{"compound": "ScHfMo₂Ga₂", "space_group": "Amm2, no. 38", "system": "uniaxially strained by +3% along [010]", "method": "GGA-PBE", "remark": "doubtful: the average over energy may be far from the value at the Fermi level itself, and can even change the other way", "DOS within ~0.4 eV of EF [states/eV per atom]": 0.714}
{"compound": "SnSi₂O₆", "space_group": "C222, no. 21", "method": "GGA-PBEsol", "mean atomic volume [Å³ per atom]": 16.3}
{"compound": "TiTa₂Nb₅C₄", "space_group": "P3m1, no. 156", "method": "SevenNet-l3i5 (machine-learned potential)", "wavenumber of the lowest-lying optical phonon at the Brillouin zone centre (negative if imaginary) [1/cm]": 37.22}
{"compound": "beta-lanthanum", "method": "DFT-LDA", "DOS within ~0.2 eV of EF [states/eV per atom]": 1.721, "average band velocity magnitude at EF [10⁵ m/s]": 4.878, "Hill shear modulus [GPa]": 18.96, "polycrystalline Young's modulus (Hill) [GPa]": 46.75, "C11 [GPa]": 46.44, "C12 [GPa]": 20.50, "observed": "C11 = 34.5 GPa (fcc, single crystal, 298 K, metastable fcc phase), C12 = 20.4 GPa (fcc, single crystal, 298 K, metastable fcc phase); La (P63/mmc): Young's modulus = 39 GPa (298 K); La (dhcp, P63/mmc): shear modulus = 14.3 GPa (300 K)"}
{"compound": "tungsten mononitride (WN)", "space_group": "P6₃/mmc, no. 194", "method": "r²SCAN", "DOS within ~0.2 eV of EF [states/eV per atom]": 0.310}
{"compound": "Al₈P₇Sb", "space_group": "Cm, no. 8", "method": "PET-OMat-S (machine-learned potential)", "Hill shear modulus [GPa]": 42.03, "polycrystalline Young's modulus (Hill) [GPa]": 106.3}
{"compound": "LiAsCr₄O₈", "space_group": "I4̄m2, no. 119", "system": "+1% isotropic strain within the (001) plane", "method": "revPBE", "highest spin moment of any atom [μB]": 2.724}
{"compound": "AlWCo₆", "space_group": "P6̄m2, no. 187", "method": "PET-OMat-S (machine-learned potential)", "wavenumber of the lowest-lying optical phonon at the Brillouin zone centre (negative if imaginary) [1/cm]": 106.9}
{"compound": "Ga₂TeSe", "space_group": "Cm, no. 8", "method": "r²SCAN+D3(BJ)", "computed bandgap [eV]": 0.18, "observed": "GaTe0.5Se0.5 (alloy, monoclinic, C2/m): band gap = 1.8 eV (nanostructure, photoluminescence)"}
{"compound": "silicon diselenide (SiSe₂)", "space_group": "Ibam, no. 72", "system": "-0.75% isotropic strain within the (100) plane", "method": "PBE+D3(BJ)", "lattice parameter along the a axis [angstrom]": 5.878, "lattice parameter b [angstrom]": 9.395, "cell length c [angstrom]": 5.794, "D_calc [g/cm3]": 3.861, "avg. NN distance rNN [angstrom]": 2.294, "minimum first-shell coordination distance d_min of Si [angstrom]": 2.294, "observed": "SiSe2 (Ibam): a = 6.003 Å (quoted from Pearson's Handbook, on the paper's own axes); unstrained SiSe2 (Ibam): density = 3.65 g/cm³"}
{"compound": "SrCaPbTiO₆", "space_group": "I4̄, no. 82", "system": "-1.5% isotropic strain within the (001) plane", "method": "GGA-PBEsol", "remark": "doubtful", "hole effective mass (harmonic mean over directions) [mₑ]": 4.217}
{"compound": "BaZrTe₃", "space_group": "P6₃/mmc, no. 194", "method": "r²SCAN", "DOS within ~0.2 eV of EF [states/eV per atom]": 0.341}
{"compound": "WMoN₂", "space_group": "Pmm2, no. 25", "system": "uniaxially strained by +1.5% along [100]", "method": "GGA-PBE", "mean atomic volume [Å³ per atom]": 10.4}
{"compound": "thallium tantalum selenide (Tl₃TaSe₄)", "space_group": "I4̄3m, no. 217", "method": "GGA-PBE", "mean atomic volume [Å³ per atom]": 32.7}
{"compound": "Pb₂TiHfO₆", "space_group": "P4/mmm, no. 123", "method": "LDA+U", "computed minimum direct band gap [eV]": 1.970}
{"compound": "Mn₄GaAlB₄", "space_group": "C2/m, no. 12", "system": "+1.5% isotropic strain within the (010) plane", "method": "DFT-LDA", "DOS within ~0.2 eV of EF [states/eV per atom]": 0.707, "spin polarization P close to the Fermi level [%]": 12.81, "highest spin moment of any atom [μB]": 0.332}
{"compound": "BaFe₂OS₂", "space_group": "Pmmn, no. 59", "method": "DFT-LDA", "DOS within ~0.4 eV of EF [states/eV per atom]": 0.941, "spin polarization P close to the Fermi level [%]": -17.81, "highest spin moment of any atom [μB]": 2.936, "observed": "ordered moment = 3.17 μB (for Fe, 1.8 K, neutron powder diffraction)"}
{"compound": "SrCaTi₂O₆", "space_group": "I4̄2m, no. 121", "system": "-2.4% isotropic strain within the (001) plane", "method": "r²SCAN", "mean atomic volume [Å³ per atom]": 11.2}
{"compound": "TiSi2O6", "space_group": "C222", "system": "-2.25% biaxial strain in the (100) plane", "method": "PET-MAD-S 1.6 (machine-learned potential)", "energy relative to the unstrained structure [meV/atom]": 7.423, "average in-plane stress (tensile positive) [GPa]": -3.315}
{"compound": "Nb₃Sb", "space_group": "Pm3̄n, no. 223", "system": "uniaxially strained by +1% along [110]", "method": "PET-MAD-S 1.6 (machine-learned potential)", "energy relative to the unstrained structure [meV/atom]": 1.125, "uniaxial tensile stress (negative in compression) [GPa]": 1.928}
{"compound": "SiSn", "space_group": "F-43m", "system": "+2% uniaxial strain along [111], other dimensions held", "method": "GW (G₀W₀@PBE)", "computed bandgap [eV]": 0.66}
{"compound": "WO3", "space_group": "Pm-3m", "system": "-3% uniaxial strain along [110]", "method": "GGA-PBE", "mean atomic volume [Å³ per atom]": 13.9, "observed": "unstrained WO3 (P21/c): volume = 13.22 Å³/atom (diffraction)"}
{"compound": "PbSb", "space_group": "Fm3̄m, no. 225", "method": "GGA-PBE", "compression modulus [GPa]": 42}
{"compound": "MgZnO₂", "space_group": "P3m1, no. 156", "system": "uniaxially strained by +3% along [0001]", "method": "PET-MAD-S 1.6 (machine-learned potential)", "energy relative to the unstrained structure [meV/atom]": 4.163, "uniaxial tensile stress (negative in compression) [GPa]": 3.961}
{"compound": "PbSi7C4", "space_group": "P3m1", "method": "rev-vdW-DF2", "mean atomic volume [Å³ per atom]": 14.3}
{"compound": "wurtzite gallium nitride", "method": "revPBE+D3", "wavenumber of the lowest-lying optical phonon at the Brillouin zone centre (negative if imaginary) [1/cm]": 129.8}
{"compound": "CSi4", "space_group": "C2/m", "method": "GGA-PBE", "DOS within ~0.2 eV of EF [states/eV per atom]": 0.296}
{"compound": "Fe₂MnNi₉", "space_group": "Cmmm, no. 65", "method": "MACE-MPA-0 (machine-learned potential)", "compression modulus [GPa]": 204}
{"compound": "In₄PAs₂Sb", "space_group": "Pmm2, no. 25", "system": "-2.4% isotropic strain within the (001) plane", "method": "GGA-PBEsol", "energy relative to the unstrained structure [meV/atom]": 7.930, "average in-plane stress (tensile positive) [GPa]": -1.867}
{"compound": "SrPbBr₄", "space_group": "P4/nmm, no. 129", "method": "r²SCAN+D3(BJ)", "effective mass of electrons [mₑ]": 0.58}
{"compound": "Al₅InN₆", "space_group": "P3̄m1, no. 164", "method": "DFT-LDA", "D_calc [g/cm3]": 5.257, "avg. NN distance rNN [angstrom]": 2.045, "lattice parameter along the a axis [angstrom]": 2.909, "cell length c [angstrom]": 14.38, "⟨d⟩ from the Al site to its 6 NNs [angstrom]": 2.033}
{"compound": "Au₄In₅Ga₃", "space_group": "P4̄3m, no. 215", "method": "GGA-PBEsol", "mean atomic volume [Å³ per atom]": 21.8}